formula, symmetry, case, theory, remark, result, experimental value
trigonal Si3Ge2Sn, P3m1, biaxially strained by -1.2% in the (10-10) plane, LAK, doubtful: so small a gap may close between the k-points, theoretical band gap 0.08 eV, -
hexagonal RuPt, P-6m2, biaxially strained by -3% in the (11-20) plane, r²SCAN, -, volume per atom 14.2 Å3/atom, -
orthorhombic ordered W0.5Mo0.5N, Pmm2, -, GGA-PBEsol, -, N(E) within ~0.2 eV of EF 0.510 states/eV per atom; average band velocity magnitude at EF 5.603 10⁵ m/s; Voigt–Reuss–Hill shear modulus 165.6 GPa; Hill-averaged Young's modulus 434.9 GPa, -
tetragonal TiVO4, I-4m2, biaxially strained by -2.4% in the (110) plane, PET-OMat-S (machine-learned potential), -, "strain energy Es 8.622 meV atom⁻¹; average in-plane normal stress (+ tensile, − compressive) -5.067 GPa", -
tetragonal LaOCl, P4/nmm, -, CHGNet 0.3.0+D3(BJ) (machine-learned potential), -, volume per atom 19.2 Å3/atom, volume 19.46 Å³/atom (diffraction)
tetragonal Mg3PdAu8, P-4m2, -, EAM (force field), -, bulk modulus B 121 GPa, -
SnSiO4, P2, -1.5% uniaxial strain along [010], GGA-PBEsol, -, theoretical band gap 2.15 eV, -
orthorhombic YSc2InN4, Pmm2, -, PET-OMat-S+D3(BJ) (machine-learned potential), -, Voigt–Reuss–Hill shear modulus 119.1 GPa; Hill-averaged Young's modulus 293.6 GPa; νH 0.232; longitudinal sound speed in the polycrystalline material 7.641 km s⁻¹; S-wave velocity of the polycrystalline material 4.513 km s⁻¹; θD from the mean sound velocity 643.0 K, -
TaSnMo2Se8, P-6m2, -, PET-OMat-S (machine-learned potential), doubtful: it includes the strain energy of another functional's geometry, E_form -0.48 eV per atom, -
monoclinic ordered Ge0.5Si1.5C3, Cm, biaxially strained by -1.2% in the (010) plane, GGA-PBE, -, volume per atom 9.8 Å3/atom, -
trigonal CsCu3S2, P-3m1, uniaxial strain ∥ [1-100]: -4.5%, HSE, -, theoretical lowest direct band-gap energy E_dir 2.534 eV, -
monoclinic Mg6CdZnO8, C2/m, uniaxial strain ∥ [100]: +2.25%, GGA-PBE, -, mh* (harmonic average over directions) 1.050 m₀; strain energy Es 3.989 meV atom⁻¹; uniaxial stress σ (positive in tension) 5.766 GPa, -
orthorhombic B2Al3P2As3, Imm2, -, revPBE+D3(BJ), -, lowest optical phonon frequency at Γ (imaginary shown as negative) 66.30 cm-1, -
FeAuGa2, P4/mmm, -, GGA-PBEsol, -, volume per atom 14.0 Å3/atom, -
rhombohedral AgAlOSe, R3m, -, SevenNet-0 (machine-learned potential), -, elastic stiffness coefficient c44 4.67 GPa; νH 0.360, -
GeSe, -, "two-dimensional (2D) nanosheet, uniaxially strained by +1.5% along a shortest lattice vector", GGA-PBEsol, -, in-plane lateral strain -1.024 %, -